DFT results

Calculations on B31 NiSi (+2.4% biaxial strain in the (001) plane, other dimensions held) with PBEsol yield a density of states within about 0.2 eV of the Fermi level of 0.268 states/eV per atom, an energy relative to the unstrained cell of 17.44 meV/atom and a mean in-plane stress, positive in tension of 9.424 GPa.
Experiment gives LiBr (Fm-3m) a volume of 20.81 Å³/atom (diffraction). Calculations on B1 LiBr with MACE-MPA-0 (machine-learned potential) yield a volume of 21.1 Å³/atom.
Calculations on In$_{3}$GaO$_{6}$ (R3) (+1.12% shear strain between [0001] and [11-20]) with PBE+D3(BJ) yield an energy relative to the unstrained cell of 0.291 meV/atom and a shear stress of 0.673 GPa.
Experiment gives Cs3Bi7Se12 (Cm) a = 27.733, b = 4.177, c = 13.286 Å (293 K, X-ray diffraction, on the paper's own axes). With PBEsol, we obtain for Cs$_{3}$Bi$_{7}$Se$_{12}$ (Cm) (-1% uniaxial strain along [100]) a lattice constant a of 26.94 Å, a lattice constant b of 4.192 Å, a lattice constant c of 13.19 Å, a density of 6.552 g/cm³, a mean distance to the nearest neighbour of 2.940 Å and a shortest distance from Se to its first shell of neighbours of 2.787 Å.
With PBEsol, we obtain for Li$_{3}$In (Fm$\bar{3}$m) a formation energy of -0.26 eV/atom.
Calculations on Cu$_{2}$SSe (P3m1) (at 10 GPa) with PBE yield a lattice constant a of 3.755 Å, a lattice constant c of 16.47 Å, a density of 5.898 g/cm³, a mean distance to the nearest neighbour of 2.233 Å, a shortest distance from Cu to its first shell of neighbours of 2.198 Å and a longest distance from Cu to its first shell of neighbours of 2.323 Å.
With PET-OMat-S (machine-learned potential), we obtain for Mg2Zn2TeSe3 (R3m) a volume of 26.9 Å³/atom.
Calculations on SnGe$_{3}$Se$_{2}$S$_{2}$ (Pm) with GW (G0W0@PBE) yield a calculated band gap of 1.04 eV.
With PBEsol, we obtain for Ru$_{3}$Rh (P$\bar{6}$m2) (-1.5% biaxial strain in the (0001) plane) a density of states within about 0.2 eV of the Fermi level of 0.830 states/eV per atom, a mean Fermi velocity of 5.573 10⁵ m/s, an energy relative to the unstrained cell of 13.35 meV/atom and a mean in-plane stress, positive in tension of -11.17 GPa.
Calculations on a sheet of Hf$_{4}$SeS$_{3}$Te$_{4}$ (+2% biaxial strain in its plane) with PBEsol yield an energy relative to the unstrained cell of 7.401 meV/atom and a mean in-plane stress, positive in tension of 1.447 N/m.
Calculations on Mg$_{2}$Sb$_{3}$AsO$_{12}$ (Cmm2) with HSE06@PBE yield a calculated band gap of 2.98 eV.
With LDA, we obtain for spinel ZnGa$_{2}$O$_{4}$ (Fd$\bar{3}$m) (+1.2% uniaxial strain along [111]) a volume of 10.2 Å³/atom.
Calculations on W$_{2}$Ni (Fm$\bar{3}$m) with PBEsol yield a density of states within about 0.2 eV of the Fermi level of 1.259 states/eV per atom and a mean Fermi velocity of 3.877 10⁵ m/s.
With PBEsol, we obtain for Li2SbNbO6 (P4/m) a volume of 11.2 Å³/atom.
With r2SCAN, we obtain for a sheet of GeTe an ionization energy of 4.34 eV.
With LDA, we obtain for Mn$_{3}$RhN (Pm$\bar{3}$m) (at 12 GPa) a density of states within about 0.2 eV of the Fermi level of 1.169 states/eV per atom.